Simulation summary

Ga3Al2As5 (Imm2), (100) surface, 8.1 Å film
functional: PBE0@PBE
computed E_gap: 2.41 eV
measured: Al0.40Ga0.60As (alloy, F-43m): band gap = 1.92 eV (film, 296 K, band-edge photoluminescence peak energy, composition by AES)

Zn4MgO5 (110) (I4/mmm), 6.4 Å film
functional: PBEsol
computed E_gap: 1.09 eV
measured: Zn0.8Mg0.2O (alloy, wurtzite, P63mc): optical gap = 3.75 eV (film, 300 K, nominal composition, Mg fraction 0.1725 by EDX, Tauc plot of absorption)

NbTaSc2O8 (P1)
functional: r2SCAN
computed E_gap: 3.17 eV

zincblende aluminum nitride (110), 7.7 Å film
functional: HSE06@PBE
computed E_gap: 3.61 eV
measured: bulk AlN (zincblende, F-43m): band gap = 5.4 eV (298 K)

SnNbS4 (C2/m), nanosheet, 2 layers
functional: LDA
computed E_gap: 0.00 eV

Ga6P5N (P31m)
functional: PBEsol
computed E_gap: 0.63 eV

hcp zinc (0001) (P6_3/mmc), 14.8 Å film
functional: PBE+D3(BJ)
computed E_gap: 0.00 eV
measured: bulk Zn (P63/mmc): band gap = 0 eV (a metal, no gap)

zirconium orthosilicate (ZrSiO4), film, in (001) orientation,, about 8 Å thick, with S for the outermost O
functional: LDA
computed E_gap: 1.25 eV